Calculated properties

r2SCAN+U gives tetragonal lutetium titanium oxide Lu$_{2}$TiO$_{5}$ (I-4) a calculated least direct gap of 3.50 eV.

r2SCAN gives MgTiN2 (R-3m) an energy of formation of -1.6 eV per atom.

r2SCAN predicts that orthorhombic Ta$_{2}$VNi$_{6}$Ga$_{3}$ intermetallic (Cmcm) has a largest atomic moment of 1.46 μB, a magnetisation of 0.00 T, a size of the spin polarisation at Fermi level of 0.00 % and a lead of parallel spins over the best other order of -42 meV per magnetic atom.

r2SCAN gives V14Mn11C10 (I4/m) a density of 6.19 g/cm³, an energy above competing phases of 56 meV/atom, a cohesive energy of 5.45 eV/atom and a states at Fermi level of 0.46 per eV per atom.

r2SCAN+rVV10 gives the (10-1) surface of Cs8CrAs14O4 (C2) (no spin) (remark: perhaps lowered by a distortion) a surface energy of 0.2 J/m².

r2SCAN+rVV10 gives monoclinic Cu$_{5}$FTe$_{2}$ (P2$_{1}$/c) a volume of 17 Å³ per atom.

r2SCAN predicts that antiperovskite Ce3AlN (Pm-3m) (remark: the magnetic order is undecided) has a net moment of 0.5 μB per atom.

r2SCAN predicts that cubic Li$_{3}$Mn$_{8}$Ga$_{5}$ intermetallic (Pm-3m) has a net moment of 0.0 μB per atom.

r2SCAN gives Nd2Tb4O8(O2) (P21/c) (remark: 4f levels left out) a calculated least direct gap of 4.23 eV.

r2SCAN predicts that LaMoN3 (Cm) has a density of 6.70 g/cm³, an energy above competing phases of 14 meV/atom and a cohesive energy of 5.87 eV/atom.

r2SCAN+rVV10 predicts that triclinic S$_{5}$SiTi$_{2}$ (P1) has an energy of formation of -1.3 eV per atom.

r2SCAN+rVV10 gives monoclinic indium gallium sulfide InGa$_{3}$S$_{6}$ (P2$_{1}$) an energy of formation of -0.8 eV per atom.

r2SCAN gives a (100)-oriented surface of tetragonal Au$_{2}$Ga$_{3}$Al intermetallic (P4/nmm) a work function of 4.5 eV.

PBEsol predicts that tetragonal Ti$_{5}$Mn$_{4}$Ga intermetallic (P4/mmm) (remark: the magnetic order is undecided) has a net moment of 0.1 μB per atom.

r2SCAN gives the orthorhombic Co$_{2}$HMnO$_{6}$(010) surface (Pmn2$_{1}$) a surface energy of 1.1 J/m².

r2SCAN predicts that orthorhombic calcium scandium silicide CaSc$_{2}$Si$_{2}$ (Pnma) (no spin) has an energy of formation of -0.5 eV per atom.

r2SCAN predicts that tetragonal barium gold gallium sulfide BaAu$_{3}$GaS$_{4}$ (P4/nmm) has a net moment of 0.0 μB per atom.

When Ge2Mg2O6 (Pbca) is measured, the optical gap is 5.68 eV (polycrystal, 295 K, diffuse reflectance). r2SCAN gives monoclinic Ge$_{2}$Mg$_{2}$O$_{6}$ (C2) a calculated least direct gap of 3.31 eV.

r2SCAN+rVV10 gives monoclinic cobalt tin arsenide Co$_{3}$Sn$_{3}$As$_{4}$ (P2$_{1}$/c) a volume of 18 Å³ per atom.

r2SCAN predicts that Cu3ScO3 (P2/c) has an energy of formation of -1.6 eV per atom.

r2SCAN+rVV10 predicts that rhombohedral nickel iron aluminum sulfide NiFeAl$_{2}$S$_{5}$ (R3m) (remark: the magnetic order is undecided) has a net moment of 0.1 μB per atom.

r2SCAN+U predicts that monoclinic copper nickel oxide Cu$_{3}$NiO$_{6}$ (C2) has a density of 5.79 g/cm³.

r2SCAN predicts that hexagonal tin carbide Sn$_{4}$C (P6/m) has a net moment of 0.0 μB per atom.

r2SCAN predicts that orthorhombic copper silver germanide CuAgGe (Pnma) has a density of 8.52 g/cm³, a cohesive energy of 3.37 eV/atom and a states at Fermi level of 0.274 per eV per atom.

r2SCAN+U predicts that monoclinic iron ruthenium oxide Fe$_{4}$Ru$_{2}$O$_{11}$ (Cc) has a net moment of 0.0 μB per atom.

r2SCAN+U gives monoclinic copper vanadium oxide Cu$_{3}$V$_{2}$O$_{6}$ (C2/m) a largest atomic moment of 0.72 μB, a magnetisation of 0.10 T and a size of the spin polarisation at Fermi level of 100 %.

r2SCAN predicts that Mn3PtAs2 (I-42d) has a net moment of 0.8 μB per atom.

HSE06+D3 gives orthorhombic manganese gold niobium sulfide MnAuNbS$_{4}$ (I222) a largest atomic moment of 4.25 μB, a magnetisation of 0.00 T and a lead of parallel spins over the best other order of -11 meV per magnetic atom.

HSE06 gives monoclinic lanthanum yttriate (Cm) a calculated band gap of 4.9 eV.

r2SCAN+rVV10 predicts that the tetragonal cesium copper fluoride CsCu$_{2}$F$_{6}$(211) surface (I4$_{1}$/amd) (remark: perhaps lowered by a distortion) has a surface energy of 0.6 J/m².

r2SCAN gives tetragonal AlNiP$_{4}$Si$_{2}$ (I-42m) a density of 3.08 g/cm³, an energy above competing phases of 62 meV/atom, a cohesive energy of 4.26 eV/atom and a states at Fermi level of 0.43 per eV per atom.

HSE06, with r2SCAN's spin-orbit correction predicts that tetragonal As$_{4}$Ga$_{2}$SiZn (I-42m) (light: sun, lifetime: 1, gap: HSE06, bands: semilocal) has a calculated band gap in the cell of 1.60 eV.